When In$_4$AlP$_3$As$_2$ (11$\bar{2}$0) in R3m (6.2 Å thin film) is calculated with HSE03, the ionization energy is 5.50 eV.
We ran LDA on a two-dimensional crystal of ordered Sb$_2$S$_{1.5}$Te$_{1.5}$ in Cm (1 layer thick) (remark: doubtful) and found that its ionization energy is 6.06 eV.
When a two-dimensional crystal of InGaSTe is calculated with LAK (remark: doubtful), the ionization energy is 5.40 eV.
We ran PBE+D3(BJ) on a two-dimensional crystal of β-InSe in P6$_3$/mmc (1 layer thick) and found that its ionization energy is 5.99 eV.
We ran WC on InGa$_2$N$_3$ (100) in Cmc2$_1$ (5.0 Å thin film) and found that its ionization energy is 5.89 eV.
We ran r2SCAN+rVV10 on a two-dimensional crystal of GeSb$_2$Te$_4$ in R3m (1 layer thick) (remark: doubtful) and found that its ionization energy is 5.24 eV.
When NaBiSSe (11$\bar{2}$0) in R3m (6.1 Å thin film) is calculated with HSE06@PBE, the ionization energy is 5.02 eV.
We ran PBE on InSb (110) (9.3 Å thin film) and found that its ionization energy is 4.57 eV. In experiments on the (110) surface of InSb (F-43m), the ionisation energy is 4.77 eV (single crystal, (110) face, 300 K, p-type, 5e14 cm-3, photoelectric emission).
We ran PBE0@PBE on a two-dimensional crystal of BN in Fmm2 (2-layer-thick film) and found that its ionization energy is 6.94 eV.
We ran PBE0@PBE on a neutral Te vacancy (3-fold site) in a sheet of Sb2SSeTe (20-atom cell) (remark: doubtful) and found that its ionization energy is 5.34 eV.
We ran PBEsol on NaLiGa$_2$Te$_4$ (100) in I$\bar{4}$ (16.9 Å thin film) and found that its ionization energy is 5.35 eV.
We ran PBE+D3(BJ) on a sheet of Sn2SSe3 in Pm (2 layers) (remark: doubtful) and found that its ionization energy is 6.07 eV.
We ran PBE on corundum-type In$_2$O$_3$ (10$\bar{1}$1) in R$\bar{3}$c (9.2 Å thin film) and found that its ionization energy is 6.62 eV. Experiment gives In2O3 (Ia-3) an ionisation energy of 8.15 eV.
When the (010) surface of Cd2SnO4 in Pbam (10.0 Å film) is calculated with PBEsol, the ionization energy is 5.98 eV.
We ran BLYP on MgLa$_2$TiO$_6$ (010) in P2$_1$/c (11.1 Å thin film) and found that its ionization energy is 5.60 eV.
When a two-dimensional crystal of NbOI$_2$ in C2 (1 layer thick) is calculated with HSE06@PBE, the ionization energy is 5.51 eV.
We ran HSEsol on a two-dimensional crystal of ordered GaS$_{0.5}$Se$_{0.5}$ (remark: doubtful) and found that its ionization energy is 6.73 eV.
We ran r2SCAN+D3(BJ) on zircon-type ThGeO$_4$ (100) (10.9 Å thin film) and found that its ionization energy is 7.29 eV.
When chalcopyrite ZnSnP$_2$ (110) (4.0 Å thin film) is calculated with PBEsol, the ionization energy is 5.39 eV. Experiment gives ZnSnP2 (I-42d) an ionisation energy of 5.2 eV.
We ran PBE+D4 on a sheet of Sb2Se3 in Pnma (1 layer) and found that its ionization energy is 5.16 eV. Measurements on Sb2Se3 (orthorhombic, Pbnm setting, Pnma) find an ionisation energy of 5.13 eV ((100) face, XPS valence band edge and secondary electron cut-off).
We ran HSE06@PBE on ordered In$_{0.5}$Ga$_{0.5}$N (11$\bar{2}$0) in P3m1 (5.0 Å thin film) and found that its ionization energy is 6.12 eV.
We ran HSEsol on Pb$_2$ZrTiO$_6$ (010) in Amm2 (4.0 Å thin film) and found that its ionization energy is 5.75 eV.
When the (001) surface of InI in Cmcm (11.7 Å film) is calculated with HSE06, the ionization energy is 5.40 eV.
We ran HSE06@PBE on a (110)-oriented slab of CdSe (around 9 angstroms thick, outermost selenium swapped out for tellurium) and found that its ionization energy is 5.71 eV.
When a two-dimensional crystal of SrSbSe$_2$F in P4/nmm (1 layer thick) is calculated with r2SCAN+D3(BJ), the ionization energy is 4.89 eV.
When Ga$_3$P$_2$Sb (010) in Imm2 (12.2 Å thin film) is calculated with HSE06, the ionization energy is 4.93 eV.
We ran PBE on the (11-20) surface of MgCdS2 in P3m1 (10.2 Å film) and found that its ionization energy is 6.29 eV.
When Si$_2$CGe (100) in Pmn2$_1$ (6.8 Å thin film) is calculated with PBEsol, the ionization energy is 4.89 eV.
When SnO$_2$ (10$\bar{1}$0) in P3$_1$21 (10.6 Å thin film) is calculated with PBE, the ionization energy is 7.62 eV. Measurements on SnO2 (rutile, P42/mnm) find an ionisation energy of 8.5 eV.
We ran rev-vdW-DF2 on a two-dimensional crystal of Ge$_2$NCl in Pmn2$_1$ (2-layer-thick film) and found that its ionization energy is 5.77 eV.
We ran PBEsol on orthorhombic ZnSiN$_2$ (100) (13.1 Å thin film) and found that its ionization energy is 5.62 eV.
When a sheet of WSSe in P-3m1 (2 layers) is calculated with LDA+SOC, the ionization energy is 5.80 eV.